Computed values

crystal; symmetry; system; experiment; functional; remark; result
ordered RbZnP0.5As0.5; P-6m2; -; -; WC; -; formation energy per atom -0.42 eV/atom
BiGa3Te6; R3m; -; -; DFT-LDA; -; N(E) within ~0.2 eV of E_F 0.384 states/eV per atom
GaAsO4; Cmmm; -; -; mBJ; -; calculated minimum direct energy gap 2.819 eV
ordered CuIn0.5Ga0.5S2; I-4; -; -; DFT-LDA; -; E_mix (ref. CuInS2 and CuGaS2, both I-42d) 4.164 meV per atom
Hf5ZrC; Cm; -; -; r²SCAN; -; "N(E) within ~0.4 eV of E_F 0.729 states/eV per atom; maximum phonon frequency at Γ (simulation cell) 557.2 cm⁻¹; E_mix (ref. Hf6C and Zr6C, both P-31m) 1.671 meV per atom"
HgAt; F-43m; -; -; GGA-PBEsol; -; volume per atom 46.8 Å3/atom
Sr2AuSb; Amm2; -; -; GGA-PBEsol; -; Debye temperature from elastic constants 187.0 K
Pd2Cu2Zn; I4/mmm; on the lattice of Pd2Au2Zn; -; PET-OMat-S (machine-learned potential); -; lowest optical-branch frequency at the BZ center (negative for an imaginary mode) 60.34 cm⁻¹
CdZn2S2Te; Imm2; on the lattice of MgZn2S2Te; -; DFT-LDA; -; calculated minimum direct energy gap 0.591 eV
Cd3S2Se; P31m; -; -; HSE; -; calculated VBM–CBM gap 1.93 eV
Y3AsBi2; P-3m1; -; -; HSE; -; "N(E) within ~0.2 eV of E_F 0.117 states/eV per atom; G_H 40.91 GPa; E_VRH 101.4 GPa; elastic modulus C11 114.6 GPa; elastic modulus C12 33.57 GPa; elastic modulus C13 45.47 GPa"
TiPd2Cu; I4/mmm; -; -; HSE; -; lowest optical-branch frequency at the BZ center (negative for an imaginary mode) 133.6 cm⁻¹
L12 Ni3Al; -; -; ordered moment 0.075 μB (cubic Cu3Au type (L1_2), for Ni, magnetisation); OFR2; -; "N(E) within ~0.2 eV of E_F 0.709 states/eV per atom; mean carrier speed at the Fermi energy 2.723 10⁵ m/s; spin polarisation near the Fermi level -55.40 %; largest on-site spin moment 0.286 Bohr magnetons"
PtNi2Si2; P4/mbm; -; -; OFR2; -; N(E) within ~0.2 eV of E_F 0.161 states/eV per atom
AuAl; P-6m2; -; -; HSE12s; -; lowest optical-branch frequency at the BZ center (negative for an imaginary mode) 186.1 cm⁻¹
NaAg2InCl6; R3; -4.5% biaxial strain in the (0001) plane; -; GGA-PBEsol; without LO-TO splitting; ω_max(Γ) 269 cm⁻¹
Y3CuSnS7; P63; +3% biaxial strain in the (0001) plane; -; HSE12s; -; calculated minimum direct energy gap 2.971 eV
CsRbH4N2; Pm; -; -; r²SCAN; -; volume per atom 16.6 Å3/atom
high-temperature hexagonal BaAl2O4; -; +1.5% uniaxial strain along [1-100]; -; rigid-ion Morse (force field); without LO-TO splitting; ω_max(Γ) 909 cm⁻¹
ZrInSeS; R3m; -; -; DFT-LDA; doubtful: it includes the strain energy of another functional's geometry; formation energy per atom -1.14 eV/atom
PbLa2SnO6; R3; -; -; DFT-LDA; -; "elastic modulus C13 77.32 GPa; elastic modulus C33 76.63 GPa; elastic modulus C44 42.78 GPa; Poisson's ratio ν_H in the Hill approximation 0.333; aggregate compressional wave velocity V_P 4.427 km s⁻¹; transverse sound velocity v_t of the polycrystalline aggregate 2.216 km s⁻¹"
ordered In0.8Ga0.2P0.8As0.2; Imm2; -; -; AK13; -; calculated VBM–CBM gap 1.47 eV
CaZn2SSe2; I-4m2; -; -; GGA-PBEsol; doubtful: the cell is unstable against strain in DFT; "elastic modulus C11 88.63 GPa; elastic modulus C12 25.40 GPa; elastic modulus C13 48.50 GPa; elastic modulus C33 84.11 GPa; elastic modulus C44 -29.33 GPa"
LiAgGa2Se4; I-4; -; -; r2SCAN+D3(BJ); -; formation energy per atom -0.79 eV/atom
Mo2N; R-3m; -; Mo2N (fcc, Fm-3m): density 9.46 g/cm³; r²SCAN; -; "a 2.880 Å; lattice constant c 14.97 Å; crystallographic density D_x 9.534 g/cc; average distance from each atom to its closest neighbor 2.145 Å"
La2S3; C2/c; -; La2S3 (γ, Th3P4-defect structure, I-43d): optical gap 2.8 eV; optB88-vdW; -; calculated minimum direct energy gap 1.964 eV
ScMoB2; Amm2; -; -; optB88-vdW; doubtful: it includes the strain energy of another functional's geometry; formation energy per atom -0.60 eV/atom
SnO2; I-4; -; SnO2 (P42/mnm): volume 11.97 Å³/atom (diffraction); GGA-PBEsol; -; volume per atom 23.0 Å3/atom
Mg3Y3IrSi2; P-62m; -; -; SCAN; -; N(E) within ~0.2 eV of E_F 0.458 states/eV per atom
Hg3Zn3Se4Te2; Cm; -; -; r²SCAN; -; average distance from Se to its 4 nearest neighbors 2.610 Å
In5GaAs2Sb4; C2; -; -; DFT-LDA; -; formation energy per atom -0.13 eV/atom
YLuV2O8; I-4; -; -; GGA-PBEsol; -; bulk modulus B_0 158 GPa